Computed values

Hf2Nb3MoN6 in Amm2 (-1% biaxial strain in the (001) plane) was studied in MACE-MPA-0 (machine-learned potential), where its average volume per atom equals 10.9 Å³ per atom. Within PET-OMat-S (machine-learned potential), Li₂HgSiS₂Se₂ in #5 is found to have an average volume per atom of 23.2 Å³ per atom. Within GGA-PBEsol, RhNi₃Cu₄ in #139 (at 15 GPa) is found to have an average volume per atom of 10.6 Å³ per atom. Within r²SCAN, CaYB₂S₆ in #148 (at 2 GPa) is found to have an average volume per atom of 21.9 Å³ per atom. Within DFT-LDA, rock-salt cadmium monosulfide in #225 (+3.6% biaxial strain parallel to (111)) is found to have an average volume per atom of 19.8 Å³ per atom. In the lab, unstrained CdS (F-43m) shows a volume of 24.81 Å³/atom (diffraction). WTa2S2Te4 in P3m1 was studied in r2SCAN+D3(BJ), where its average volume per atom equals 24.3 Å³ per atom. Mg₄MnCd₃S₄Te₄ in #8 was studied in r²SCAN, where its average volume per atom equals 28.4 Å³ per atom. Within Tersoff (force field), diamond-cubic Ge in Fd-3m is found to have an average volume per atom of 22.6 Å³ per atom. Experiment gives it a volume of 22.64 Å³/atom (298 K, diffraction). Within r²SCAN, BaAuBiS₃ in #11 is found to have an average volume per atom of 25.5 Å³ per atom. HfSnMgN in Cmcm was studied in rVV10, where its average volume per atom equals 21.5 Å³ per atom. Hf₃ScP₂ in #115 was studied in GAM, where its average volume per atom equals 17.0 Å³ per atom. Ge2Si3 in Imma (+2% biaxial strain in the (010) plane) was studied in Tersoff (force field), where its average volume per atom equals 21.6 Å³ per atom. Within rev-vdW-DF2, Cl (elemental chlorine) in #12 is found to have an average volume per atom of 26.6 Å³ per atom. Experiment gives Cl (Cmce) a volume of 29.05 Å³/atom (diffraction). Ta6Al7 in R-3m (-3% uniaxial strain along [11-20]) was studied in optPBE-vdW, where its average volume per atom equals 16.1 Å³ per atom. TiRu₃Al₅ in #44 was studied in r²SCAN, where its average volume per atom equals 16.7 Å³ per atom. Mo₅Ru₃Ni₂ in #8 (at 10 GPa) was studied in MACE-MPA-0 (machine-learned potential), where its average volume per atom equals 13.7 Å³ per atom. PdNi₂AsTe in #11 was studied in SG4, where its average volume per atom equals 16.1 Å³ per atom. Within r²SCAN, Sc₂RuCu in #225 is found to have an average volume per atom of 16.5 Å³ per atom. Within GGA-PBEsol, Pb7SSe4Te2 in R-3m (+1.6% uniaxial strain along [11-20]) is found to have an average volume per atom of 29.5 Å³ per atom. RbBr₃ (rubidium tribromide) in #166 was studied in HSE, where its average volume per atom equals 53.4 Å³ per atom. Within GGA-PBEsol, Nb2TiTa2C5 in R3m (at 4 GPa) is found to have an average volume per atom of 10.7 Å³ per atom. Ba2STe in P4/nmm was studied in HSE, where its average volume per atom equals 42.7 Å³ per atom. Within GGA-PBEsol, D019 MoCo₃ in #194 (ε_[11̄00] = -2%, uniaxial) is found to have an average volume per atom of 11.0 Å³ per atom. In the lab, unstrained MoCo3 (P63/mmc) shows a volume of 11.69 Å³/atom (diffraction). Within GGA-PBEsol, CeCoSi in P4/nmm is found to have an average volume per atom of 17.4 Å³ per atom.